According to AM05, MgY2Cd (space group P4mm) has an E_f of -0.1 eV/atom.

At the r2SCAN+SOC level, CuHg2AlTe4 (space group I-42m) shows a V/N of 31 Å3/atom.

At the rev-vdW-DF2 level, orthorhombic AgAuCuZn (space group Pmmm) shows a density of states within about 0.2 eV of the Fermi energy of 0.290 states/eV per atom and a mean carrier speed at the Fermi energy of 10.25 10⁵ m/s.

At the optB86b-vdW level, CaCuSi3 (space group I4mm) shows a calculated bandgap energy of 0.0 eV.

At the HSE06 hybrid DFT level, orthorhombic Cu₂CdGeS₂Se₂ (space group Fmm2) shows an E_f of -0.5 eV/atom.

At the HSE06 hybrid DFT level, trigonal Sn₃STe₅ (space group P3m1) shows a density of states within about 0.2 eV of the Fermi energy of 0.493 states/eV per atom.

At the r2SCAN meta-GGA level, monoclinic KNaMg₂Ge₄O₁₀F₂ (space group C2/m) (in the KNaMg₂Si₄O₁₀F₂ lattice) shows a calculated bandgap energy of 4.5 eV.

According to PET-OMAD-S (machine-learned potential), orthorhombic La₃ScS₄ (space group Cmmm) has a softest optical mode frequency at q = 0 (negative if unstable) of 77.93 1/cm.

At the HSE06 hybrid DFT level, FrNiH (space group Cmcm) shows a softest optical mode frequency at q = 0 (negative if unstable) of 32.51 1/cm.

At the PET-OMat-S (machine-learned potential) level, rhombohedral Ga₃C (space group R3̄m) shows an E_f of 0.5 eV/atom.

Experimentally, Cd0.5Zn0.5S0.5Se0.5 (wurtzite, P63mc) has a band gap of 2.43 eV (film, 300 K, optical transmission). According to HSE06 hybrid DFT, CdZnSSe (space group Pmm2) (-1.2% biaxial strain in the (001) plane) has a calculated minimum direct band gap of 2.001 eV.

At the r2SCAN+SOC level, hexagonal Hf₄AuGaN₂ (space group P6̄m2) shows an E_f of -1.2 eV/atom.

According to MACE-MPA-0 (machine-learned potential), monoclinic Au₂CdGeSeSTe₂ (space group Cm) has an E_f of -0.2 eV/atom.

Measurements on H2CdO2 (P-3m1) find a band gap of 4.45 eV (nanostructure, 40 nm, optical absorption). According to HSE06 hybrid DFT, monoclinic H₂CdO₂ ((001) biaxial strain, ε∥ = +3%, ε⊥ = 0) has a calculated bandgap energy of 3.3 eV.

According to TM, tetragonal Zr₂Ru₃In (space group P4/mmm) has an E_f of -0.5 eV/atom.

According to MACE-MPA-0 (machine-learned potential), V3Si5Ge (space group C2) has an E_f of -0.4 eV/atom.